{"compound": "CaMgPb2P4", "space_group": "I-4, #82", "system": "1/1 superlattice", "method": "DFT-r2SCAN", "conduction-band effective mass [m_0]": 0.15}
{"compound": "rock-salt ZnS", "space_group": "Fm-3m, #225", "method": "DFT-r2SCAN", "mean atomic volume [Å³ per atom]": 16.2, "measured": "ZnS (4-layer polytype, P63mc): volume = 19.81 Å³/atom (diffraction)"}
{"compound": "NaCuClI", "space_group": "P3m1, #156", "method": "RPA@r2SCAN", "E_form [eV atom⁻¹]": -1.19}
{"compound": "ordered Sr0.5Ca0.5AgAs0.5P0.5", "space_group": "P3m1, #156", "system": "1/1 superlattice", "method": "DFT-r2SCAN", "D_calc [g/cc]": 5.444, "mean NN distance [Å]": 2.781, "cell parameter a [Å]": 4.434, "unit cell dimension c [Å]": 8.049, "mean As–neighbor distance (3 nearest neighbors) [Å]": 2.562, "mean P–neighbor distance (3 nearest neighbors) [Å]": 2.561}
{"compound": "Ce2CuAgO2S2", "space_group": "P21/m, #11", "system": "2/2 superlattice", "method": "DFT-r2SCAN", "total magnetic moment per atom [μB/atom]": 0.22}
{"compound": "AuIn2", "space_group": "P63/mmc", "method": "DFT-PBEsol", "E_form [eV atom⁻¹]": -0.11, "measured": "AuIn2 (Fm-3m): formation enthalpy = -0.26 eV/atom (298.15 K)"}
{"compound": "Cr3Co", "space_group": "Pm-3n, #223", "method": "PBEsol+DMFT", "calculated energy gap [eV]": 0.00}
{"compound": "Zr2Sn2S4Se3Te", "space_group": "P3m1", "system": "2 + 2 superlattice", "method": "r2SCAN+rVV10", "mean density of states in a window of roughly ±0.4 eV centred on E_F [states/eV per atom]": 0.173}
{"compound": "WCo4Cu", "space_group": "F-43m, #216", "method": "EAM (force field)", "incompressibility [GPa]": 179}
{"compound": "ordered In0.5Ga0.5P", "space_group": "P3m1, #156", "system": "2/2 superlattice", "method": "DFT-HSE06", "mean atomic volume [Å³ per atom]": 22.9}
{"compound": "Ta4FeCo", "space_group": "I422, #97", "method": "AM05", "mean density of states in a window of roughly ±0.4 eV centred on E_F [states/eV per atom]": 1.052}
{"compound": "Ti3Ge", "space_group": "Cmcm, #63", "method": "DFT-HSE06", "remark": "doubtful: it includes the strain energy of another functional's geometry", "E_form [eV atom⁻¹]": -0.45}
{"compound": "tetragonal BaMoO4", "method": "HSE12s", "calculated energy gap [eV]": 5.74, "measured": "optical gap = 4.5 eV (scheelite, powder, ball-milled 5 h at 500 rpm, crystallite size 24 nm, UV-Vis absorption)"}
{"compound": "Mn2CoRhZn4", "space_group": "P4/mmm", "system": "1 + 1 superlattice", "method": "DFT-r2SCAN", "E_form [eV atom⁻¹]": -0.23}
{"compound": "B2 HfRh", "method": "DFT-HSE06", "remark": "doubtful: it includes the strain energy of another functional's geometry", "E_form [eV atom⁻¹]": -1.02, "measured": "formation enthalpy = -192 kJ/mol (give or take 0.023)"}
{"compound": "Mg4NiPdAl2", "space_group": "P-3m1, #164", "system": "2/2 superlattice", "method": "MACE-MPA-0 (machine-learned potential)", "mean atomic volume [Å³ per atom]": 17.5}